With r2SCAN, we obtain for Dy1 Na2 O6 Pu1 (space group R3, No. 146) an electron density of states mass of 9.8 m_e, an effective density of conduction states at 300 K of 7.7e+20 per cm³, a distance to the next conduction band of its spin of 0.00 eV, a hole mass of 4.0 m_e, a hole density of states mass of 12 m_e and an effective density of valence states at 300 K of 9.9e+20 per cm³.
Calculations on B2 Mn1 O6 Tl1 (space group P-1, No. 2) with r2SCAN+U shifted to the HSE06 gap yield a refractive index at long wavelengths of 2.03, an electronic permittivity of 4.12, a refractive index at 589 nm of 2.10, a birefringence at long wavelengths of 0.279, a birefringence at 589 nm of 0.332 and a Abbe number of 17.
Calculations on Cu1 Hf4 Mn1 (space group P4/mmm, No. 123) with r2SCAN yield an interband ε2 (0.5 eV) of 75, an interband ε2 (0.75 eV) of 52, an interband ε2 (1 eV) of 40, an interband ε2 (1.25 eV) of 31, an interband ε2 (1.5 eV) of 25 and an interband ε2 (2 eV) of 19.
With r2SCAN+rVV10, we obtain for As2 Br9 Cs3 (space group P-3m1, No. 164) an electron mass (in the ab plane) of 0.36 m_e and an electron mass (along c) of 0.44 m_e.
With r2SCAN, we obtain for Ga4 Mg1 Rh1 (space group Pmma, No. 51) a formation energy of -0.36 eV per atom.
With HSE06, we obtain for PbTe5O11 (space group C2/c) a calculated band gap of 4.36 eV.
Calculations on CaLaCuSi3 (space group Fmmm) with r2SCAN yield a resistivity times mean free path along worst axis of 41.3 ×10⁻¹⁶ Ω m².
Calculations on Cu2HgO4 (space group I41/amd) with r2SCAN yield a quadrupole coupling size (O) of 4.80 MHz and a highest NQR line (O) of 1.43 MHz.
With r2SCAN shifted to the HSE06 gap, we obtain for Zn2SiO4 (space group I-42d) a refractive index at 589 nm (across c) of 1.76 and a refractive index at 589 nm (along c) of 1.74. Experiment gives Zn2SiO4 (R-3) a refractive index of 1.691 (powder, at 589 nm, in the basal plane, grain immersion in white light). Experiment gives Zn2SiO4 (willemite, R-3) a refractive index of 1.715 (at 589 nm, along c).
Calculations on Cl8 Nb1 O1 P1 (space group Pnma, No. 62) with r2SCAN+rVV10 shifted to the HSE06 gap yield an onset of direct absorption at 1 per μm of 3.68 eV, a calculated onset above band gap of 0.07 eV, an onset of direct absorption at 10 per μm of 4.04 eV, a direct absorption at 589 nm of 0.00 per μm and an efficiency of an ideal solar cell 0.5 μm thick by direct absorption of 0.5 %.
With r2SCAN+rVV10, we obtain for BiCu3O2(SeO3)2Cl (space group Pmmn) an energy above hull of 0.0 meV/atom, a cohesive energy of 3.94 eV/atom, a density of 5.50 g/cm³ and a formation energy with spin-orbit coupling of -0.941 eV/atom. Experiment gives BiCu3O2(SeO3)2Cl (Pmmn) a density of 5.42 g/cm³ (francisite, calculated from X-ray cell).
With r2SCAN, we obtain for AgAu2 (space group Cmcm) a wavelength (dip in reflectance) of 390 nm and a reflectance (dip in reflectance) of 37 %.
With r2SCAN+rVV10, we obtain for La2PI2 (space group P-3m1) a band centre from the Fermi level (filled shells, I 5p) of -3.82 eV.
Calculations on Mn1 Ni9 Zr2 (space group P4/mmm, No. 123) with r2SCAN yield a mean Bader charge (Zr) of 1.57 e, a mean Bader charge (Mn) of 0.69 e and a mean Bader charge (Ni) of -0.43 e.
With r2SCAN, we obtain for Sr2Au5Sn3 (space group Ibam) an electrons per atom (filled shells, Au 5d) of 9.7, a band centre from the Fermi level (filled shells, Au 5d) of -4.77 eV, an electrons per atom (filled shells, Sn 5s) of 1.6, a band centre from the Fermi level (filled shells, Sn 5s) of -7.58 eV, an electrons per atom (filled shells, Sn 5p) of 3.2 and a band centre from the Fermi level (filled shells, Sn 5p) of -3.10 eV.
Calculations on Br6 K2 Tc1 (space group Fm-3m, No. 225) with r2SCAN+rVV10 yield a net magnetic moment of 0.00 μB per atom.
With r2SCAN+U, we obtain for F4 Ga1 V1 (space group C2/c, No. 15) an elastic constant (C46) of -3.3 GPa.
Calculations on Au1 Ga1 Y1 (space group P-6m2, No. 187) with r2SCAN yield a reflectance (450 nm) of 42 %, a reflectance (550 nm) of 54 %, a reflectance (633 nm) of 51 % and a reflectance (650 nm) of 50 %.
Calculations on Br1 Cl3 Pu2 (space group C2/m, No. 12) with r2SCAN+rVV10 yield a nearest neighbours (Pu–Cl) of 2.83 Å and a nearest neighbours (Pu–Br) of 3.04 Å.
With r2SCAN+rVV10, we obtain for C24H24Cl2CuN8O10 (space group P-1, No. 2) a volume of 9.8 Å³ per atom.
Calculations on Al2 Ga1 Pd5 (space group Pbam, No. 55) with r2SCAN yield a states at the Fermi level per eV per atom of its element (Pd 4d) of 0.29, a states at the Fermi level per eV per atom of its element (Ga 4s) of 0.073, a states at the Fermi level per eV per atom of its element (Ga 4p) of 0.22 and a states at the Fermi level per eV per atom of its element (Al 3p) of 0.46.
Calculations on Na4 O8 Tl1 Y3 (space group R-3m, No. 166) with r2SCAN yield an energy above hull of 23 meV/atom, a cohesive energy of 5.16 eV/atom, a density of 5.23 g/cm³ and a formation energy with spin-orbit coupling of -2.564 eV/atom.
Calculations on In4 Ir1 Sr1 (space group Pmma, No. 51) with r2SCAN yield a field gradient Vzz (Sr) of -4.99 ×10²¹ V/m², a field gradient's asymmetry (Sr) of 0.73, a quadrupole coupling size (Sr) of 36.8 MHz and a highest NQR line (Sr) of 5.85 MHz.
Calculations on H7 N2 O5 P1 V1 (space group P21, No. 4) with r2SCAN+U+rVV10 shifted to the HSE06 gap yield a refractive index at 589 nm (at 29° from c) of 1.65, a refractive index at 589 nm (along b) of 1.69 and a refractive index at 589 nm (at 29° from a) of 1.78.
With r2SCAN, we obtain for Cd1 F6 Fr2 Na1 (space group Fm-3m, No. 225) an electrons per atom (filled shells, Cd 4d) of 9.8, a band centre from the Fermi level (filled shells, Cd 4d) of -5.69 eV, an electrons per atom (filled shells, F 2p) of 5.7 and a band centre from the Fermi level (filled shells, F 2p) of -1.40 eV.
With r2SCAN, we obtain for Ag1 O3 Ra2 (space group Immm, No. 71) a unscreened plasma energy of free electrons of 2.50 eV, a least unscreened plasma energy over polarisations of 0.12 eV, a lowest plasmon of 1.96 eV, an interband onset of 2.36 eV, a width of clear window above plasmon of 0.40 eV and a sunlight absorbed by an opaque piece of 69 %.
Calculations on Au1 Fr1 Np1 Te3 (space group Cmcm, No. 63) with r2SCAN+rVV10 shifted to the HSE06 gap yield a refractive index at 589 nm (along a) of 3.31, a refractive index at 589 nm (along b) of 2.74 and a refractive index at 589 nm (along c) of 3.03.
Calculations on As1 Nb1 O5 (space group Pnma, No. 62) with r2SCAN yield an energy above hull of 10 meV/atom, a cohesive energy of 5.46 eV/atom and a density of 3.72 g/cm³.
With GW (G0W0@r2SCAN), we obtain for La4N2S3 (space group Pnnm) a calculated least direct gap of 2.59 eV, a quasiparticle weight at valence top of 0.75, a quasiparticle weight at conduction bottom of 0.80, a calculated band gap with spin-orbit coupling of 2.01 eV and a calculated least direct gap with spin-orbit coupling of 2.58 eV.
With r2SCAN, we obtain for Cu1 Fe2 S4 (space group R3m, No. 160) an energy above hull of 88 meV/atom, a cohesive energy of 4.02 eV/atom and a density of 4.63 g/cm³.
With r2SCAN+U, we obtain for K5 O5 Pu1 (space group C2/c, No. 15) a mean Bader charge (K) of 0.81 e, a mean Bader charge (Pu) of 2.36 e and a mean Bader charge (O) of -1.28 e.
With r2SCAN+rVV10, we obtain for Pd1 Sr1 Te1 (space group I41md, No. 109) a volume of 26.8 Å³ per atom.